Within PET-OMat-S (machine-learned potential), neutral Au$_{i}$ in Au$_3$In (Pm$\bar{3}$m, cubic) (in the gold-rich limit, using a cell of 32 atoms) is found to have a formation energy of 1.22 eV.
Te$_{S}$ (next to 2 Mo and 1 Ta) in Ta$_2$NbMoS$_8$ (Pmm2, orthorhombic) (substituted fraction x = 1/16) was studied in r2SCAN+D3(BJ), where its lattice constant a equals 3.308 Å, its b equals 12.45 Å, its lattice parameter c equals 5.747 Å, its average distance from the impurity site to the 3 nearest atoms equals 2.741 Å and its volume change per atom equals 2.971 %.
Within r²SCAN, In$_{Sc}$ in BaScO$_3$ (Pm$\bar{3}$m, cubic) (substituted fraction x = 1/8) is found to have a D(E) averaged from about 0.4 eV below to about 0.4 eV above E$_F$ of 0.948 states/eV per atom.
Within PBEsol+D3(BJ), neutral B$_{i}$ in Ca$_2$LaSe$_3$ (P$\bar{3}$m1, trigonal) (24-atom cell, chemical potentials of the pure elements) (remark: doubtful: it includes the strain energy of another functional's geometry) is found to have a formation energy of 2.93 eV.
LiCuZnHfS$_4$ (P222, orthorhombic) was studied in r²SCAN, where its cell volume per atom equals 20.5 Å3/atom.
Within r²SCAN, neutral V$_{P}$ in La$_3$P$_2$ (R$\bar{3}$m, rhombohedral) (in the phosphorus-rich limit, using a cell of 35 atoms) is found to have a formation energy of 4.28 eV.
Neutral H$_{i}$ in Na$_4$TiO$_4$ (P$\bar{1}$, triclinic) (36-atom cell, chemical potentials of the pure elements) was studied in rVV10 (remark: doubtful: it includes the strain energy of another functional's geometry), where its formation energy equals 1.73 eV.
Within TM, a (100)-oriented film of Ba$_2$Ag (approximately 12 Å thick) is found to have a calculated band-gap energy of 0.00 eV.
S substituting for Se (site 2 of 2) in NbSe2 (P63/mmc) (1 in 32) was studied in HSE06+D3(BJ) (remark: doubtful: the cells may differ in a second way, such as a distortion that only some of them made, so their differences needn't come from the stated change), where its substitutional energy equals -0.76 eV.
LaVO$_4$ (001) (I4$_1$/a, tetragonal) (5.9 Å thick film) was studied in LDA (remark: doubtful: it includes the strain energy of another functional's geometry), where its E$_{surf}$ equals 0.80 J m-2.
Within OFR2, neutral H$_{i}$ in CeC$_3$O$_6$H$_3$ (R3m, rhombohedral) (26-atom cell, chemical potentials of the pure elements) (remark: doubtful: it includes the strain energy of another functional's geometry) is found to have a formation energy of 0.49 eV.
A neutral O vacancy (site 2 of 3) in BaZrSiO5 (C2/c) (32-atom cell) was studied in r²SCAN, where its calculated max. energy gap near E$_F$ equals 2.477 eV and its calculated energy separation between the highest filled and lowest empty states equals 2.477 eV.
U2Co3Si (P63/mmc) was studied in r2SCAN+SOC, where its magnetic moment equals 0.31 μB per atom.
Within evGW@r2SCAN, hexagonal LiO (P63/mmc) is found to have a calculated band-gap energy of 7.13 eV. As measured, LiO (P63/mmc) has an optical gap of 3.0 eV (powder, 295 K, UV/Vis diffuse reflectance).
WOs$_2$Ga (P4/mmm, tetragonal) was studied in GGA-PBEsol, where its cell volume per atom equals 14.2 Å3/atom.
sudovikovite (PtSe$_2$) was studied in GFN1-xTB (tight binding), where its D(E) averaged from about 0.4 eV below to about 0.4 eV above E$_F$ equals 0.356 states/eV per atom.